Simulation summary

crystal & space group & case & experiment & functional & remark & result \\
\hline
Ru2 Te3 & R$\bar{3}$ & - & - & MS-B86bl & - & density of states within about 0.2 eV of the Fermi energy 0.675 states/eV per atom \\
B4 Ta3 & Immm & +2.4% (001) biaxial strain & unstrained B4 Ta3 (Immm): volume 10.30 Å³/atom (diffraction) & SCAN+rVV10 & - & average volume per atom 10.5 Å³ per atom \\
B20 MnSi & - & - & saturation moment per atom 0.2 μB (magnetization measurement) & OFR2 & - & magnetic moment per atom 0.50 μB per atom \\
Cd7 S6 Se2 Zn1 & P3m1 & - & - & SevenNet-0 (machine-learned potential) & - & elastic stiffness coefficient c$_{44}$ 9.01 GPa; Poisson's ratio (Voigt–Reuss–Hill average) 0.387; polycrystalline longitudinal elastic wave velocity v$_l$ 3.745 km s⁻¹; isotropic aggregate V$_S$ 1.610 km s⁻¹; Debye temperature from elastic constants 181.9 K \\
Rb2LiAlH6 & Fm-3m & - & - & RPA@r²SCAN & - & heat of formation -0.35 eV/atom \\
C7H8N4S & P21 & at 2 GPa & - & HSE06+D3 & - & D$_{calc}$ 1.701 g cm⁻³; mean nearest-neighbor separation 1.186 Å; minimum first-shell distance around H 1.025 Å; distance from hydrogen to the furthest atom in its first coordination sphere 1.091 Å; relative volume variation -13.04 % \\
Sc2Sb2Se3Te3 & Imm2 & - & - & DFT-PBEsol & - & average volume per atom 26.4 Å³ per atom \\
Hf2 S1 Se5 Sn1 & P3m1 & +2% (0001) biaxial strain & - & PET-OMAD-S+D3(BJ) (machine-learned potential) & - & average volume per atom 23.3 Å³ per atom \\
Ca1 F2 & Fm$\bar{3}$m & +1.5% (110) biaxial strain & unstrained Ca1 F2 (Fm-3m): smallest direct gap 12.1 eV (far-UV reflectance) & hybrid DFT (HSE06) & - & computed smallest valence-to-conduction band gap at the same k-point 9.451 eV; hole effective mass (harmonic mean over directions) 1.935 mₑ; E(ε) − E(0) 2.676 meV/atom; half-trace of the in-plane stress tensor (compression negative) 2.052 GPa \\
Co4 Ga2 La1 Y2 & C2/m & uniaxial strain ε = +1.5% along [001] & - & DFT (r2SCAN) & - & lattice parameter a 10.21 Å; b-axis length 4.169 Å; cell parameter along the c axis 8.124 Å; D$_{calc}$ 6.781 g cm⁻³; mean nearest-neighbor separation 2.558 Å; minimum first-shell distance around La 2.679 Å \\
Ag2 Eu1 Ge1 Si1 & I4mm & - & - & PBEsol+SOC & - & density of states within about 0.2 eV of the Fermi energy 1.146 states/eV per atom; max. atomic spin moment m$_s$ 6.423 μ_B; max. abs. orbital moment on a single atom 0.499 μ_B \\
Ag1 Lu1 S2 & I4$_1$md & at a pressure of 3 GPa & - & BLYP+D3 & doubtful & hole effective mass (harmonic mean over directions) 0.453 mₑ \\
Hf5 Zn3 & P4/mmm & - & - & DFT-PBEsol & - & density of states within about 0.2 eV of the Fermi energy 0.660 states/eV per atom \\
Be1 Ru1 Si1 & I4mm & - & - & DFT-PBEsol & - & compression modulus 229 GPa \\
Nb5 S2 & I4/mmm & - & - & optB88-vdW & - & density of states within about 0.2 eV of the Fermi energy 0.757 states/eV per atom \\
Cs2KInCl4 & Cm & - & - & DFT (r2SCAN) & - & compression modulus 12 GPa \\
Zr2TaGe6 & C222 & - & - & DFT (r2SCAN) & - & average volume per atom 17.3 Å³ per atom \\
Al3 Mo1 Sc2 Ti2 & I$\bar{4}$m2 & - & - & DFT (LDA) & doubtful: it includes the strain energy of another functional's geometry & heat of formation -0.35 eV/atom \\
Cr2 La3 N6 & I4/mmm & (100)-layered antiferromagnetic order & - & MS-PBEl & doubtful: it includes the strain energy of another functional's geometry & ΔE vs. ferromagnetic start -2.08 meV per Cr atom \\
Cs1 Mn1 O6 Ru1 & P$\bar{3}$1m & - & - & DFT (LDA) & - & density of states within about 0.4 eV of the Fermi energy 0.464 states/eV per atom; spin polarisation of the electronic states near the Fermi level 20.54 %; max. atomic spin moment m$_s$ 1.597 μ_B \\
Al1 Ga1 In2 Sb4 & Amm2 & -0.5% (001) biaxial strain & - & DFT (r2SCAN) & without LO-TO splitting & highest Γ-point phonon frequency 308 cm⁻¹ \\
Hg4 Se2 Te3 Zn1 & I$\bar{4}$m2 & +0.5% (001) biaxial strain & - & Stillinger-Weber (force field) & - & E(ε) − E(0) 0.269 meV/atom; half-trace of the in-plane stress tensor (compression negative) 0.284 GPa \\
fergusonite LuNbO$_4$ & - & uniaxial strain ε = +1% along [010] & LuNbO4 (C2/c): a = 6.981, b = 10.827, c = 5.041 Å (single crystal, single-crystal X-ray diffraction, on the paper's own axes) & hybrid DFT (HSE06) & - & lattice parameter a 6.970 Å; b-axis length 10.97 Å; cell parameter along the c axis 5.029 Å; D$_{calc}$ 7.683 g cm⁻³; mean nearest-neighbor separation 1.936 Å; minimum first-shell distance around O 1.843 Å \\
TiMoN2 & P63/mmc & - & - & DFT-PBEsol & without LO-TO splitting & highest Γ-point phonon frequency 577 cm⁻¹ \\
TaRhNi4 & F-43m & - & - & hybrid DFT (HSE06) & - & average volume per atom 11.8 Å³ per atom \\
Rb2TeCl4Br2 & I4/mmm & +0.8% uniaxial strain along [110] & - & DFT (r2SCAN) & - & average volume per atom 32.2 Å³ per atom \\
α-Ta$_2$C & - & +3% (11$\bar{2}$0) biaxial strain & unstrained Ta2C (P-3m1): volume 13.77 Å³/atom (293 K, diffraction) & PET-OMat-S (machine-learned potential) & - & average volume per atom 14.5 Å³ per atom \\
Hf2NbAl & Cmcm & -1% uniaxial strain along [001] & - & r²SCAN+SOC & - & computed band gap 0.00 eV \\
At1 Ba2 Na1 O6 & Fm$\bar{3}$m & uniaxial strain ε = -2.4% along [001] & - & hybrid DFT (HSE06) & - & average volume per atom 15.1 Å³ per atom \\
Mn3 W4 & R$\bar{3}$m & - & - & DFT-PBEsol & without LO-TO splitting & highest Γ-point phonon frequency 240 cm⁻¹ \\
Au8 Zr1 & I4/mmm & - & - & EAM (force field) & - & compression modulus 142 GPa \\
Ge6 Mn6 Zr1 & P6/mmm & 120° spin structure & Ge6 Mn6 Zr1 (P6/mmm): volume 14.27 Å³/atom (diffraction) & hybrid DFT (HSE06) & doubtful & average volume per atom 16.5 Å³ per atom \\